[r2SCAN+SOC] rhombohedral NaZnSeH (space group No. 166), biaxial ε_∥ = -1.5%, (11-20) plane: calculated smallest direct gap = 2.716 eV
[r2SCAN+D4] NaAlS2 (space group R-3m): calculated smallest direct gap = 1.592 eV
[CAM-B3LYP+SOC] rhombohedral Y2Sc2AlN5 (space group No. 160), uniaxially strained by -1% along [1-100]: calculated smallest direct gap = 4.940 eV, energy relative to the unstrained cell = 1.076 meV/atom, uniaxial stress, positive in tension = -2.914 GPa
[B1WC] hexagonal magnesium oxide (space group No. 176): calculated smallest direct gap = 4.800 eV; vs experiment: MgO (magnesia, Fm-3m): band gap = 7.8 eV
[r2SCAN] rhombohedral ordered Ga0.6Al0.4P0.6Sb0.4 (space group No. 160), in the unit cell of Ga3Al2P3As2: calculated smallest direct gap = 0.324 eV
[mBJ] rock-salt CaSe (space group Fm-3m), +1.5% uniaxial strain along [111], other dimensions held: calculated smallest direct gap = 3.696 eV; vs experiment: unstrained CaSe (NaCl type, Fm-3m): smallest direct gap = 4.9 eV (single crystal, 2 K, direct gap at X point)
[r2SCAN0] rhombohedral KCa2Cd2As3 (space group No. 166): calculated smallest direct gap = 1.390 eV
[PBEsol] BaSr2CaSe4 (space group Cmmm), +1.5% biaxial strain in the (010) plane: calculated smallest direct gap = 1.922 eV
[HSE06] ellisite (Tl3AsS3), in the unit cell of Tl3SbS3: calculated smallest direct gap = 2.011 eV
[rSCAN] wurtzite boron phosphide, uniaxially strained by +2% along [11-20]: calculated smallest direct gap = 2.653 eV; vs experiment: BP (F-43m): smallest direct gap = 4.25 eV (film, photo- and electroreflectance)
[mBJ] hexagonal Ca3SeC3 (space group No. 187), uniaxially strained by -0.75% along [0001]: calculated smallest direct gap = 2.662 eV
[HSE06] In3BN4 (space group P-43m): calculated smallest direct gap = 1.397 eV, shear modulus (Hill average) = 88.79 GPa, Young's modulus (Hill average) = 229.2 GPa, elastic constant C11 = 264.4 GPa, elastic constant C12 = 141.9 GPa, elastic constant C44 = 113.9 GPa
[DD-r2SCANH] monoclinic Fr2Ag3Cl5 (space group No. 12), in the unit cell of Fr2Na3Cl5: calculated smallest direct gap = 5.213 eV
[HSE06] tetragonal ordered Mg0.5Cd0.25Zn0.25Te (space group No. 121): calculated smallest direct gap = 2.406 eV, hole mass (harmonic mean over directions) = 0.324 m_e, shear modulus (Hill average) = 15.80 GPa, Young's modulus (Hill average) = 41.88 GPa, elastic constant C11 = 53.41 GPa, elastic constant C12 = 33.59 GPa
[r2SCAN] tetragonal AgIn3P2Te2 (space group No. 115): calculated smallest direct gap = 0.305 eV
[r2SCANh] trigonal In3Al3NP5 (space group No. 156), +1.5% uniaxial deformation along [1-100], cell otherwise fixed (remark: doubtful): calculated smallest direct gap = 0.350 eV
[HSE06] tetragonal Rb2MgI4 (space group No. 139), in the unit cell of Cs2MgI4: calculated smallest direct gap = 3.700 eV
[HSE06] orthorhombic Mg3Hf2TiIr3Ga3 (space group No. 44), biaxial ε_∥ = +2.4%, (001) plane: calculated smallest direct gap = 1.657 eV
[PBEsol] InAlB2N4 (space group Pmm2): calculated smallest direct gap = 2.217 eV
[SCAN0] LaAlTe2 (space group Pm), -2.4% uniaxial strain along [001]: calculated smallest direct gap = 1.581 eV
[evGW0@r2SCAN] cubic SrCaAgAs (space group No. 216), in the unit cell of SrCaAgSb (remark: doubtful: the gap is so narrow that the bands may be crossed or inverted): calculated smallest direct gap = 0.079 eV
[RS-DDH] rhombohedral CsBrF2 (space group No. 166), biaxial ε_∥ = -1.5%, (0001) plane: calculated smallest direct gap = 6.875 eV
[LDA] hexagonal gallium(III) sulfide, +2% biaxial strain in (0001), no Poisson relaxation: calculated smallest direct gap = 1.572 eV; vs experiment: unstrained Ga2S3 (Cc): band gap = 3.2 eV
[TPSSh] triclinic antimony tribromide (space group No. 2), under 2 GPa: calculated smallest direct gap = 2.606 eV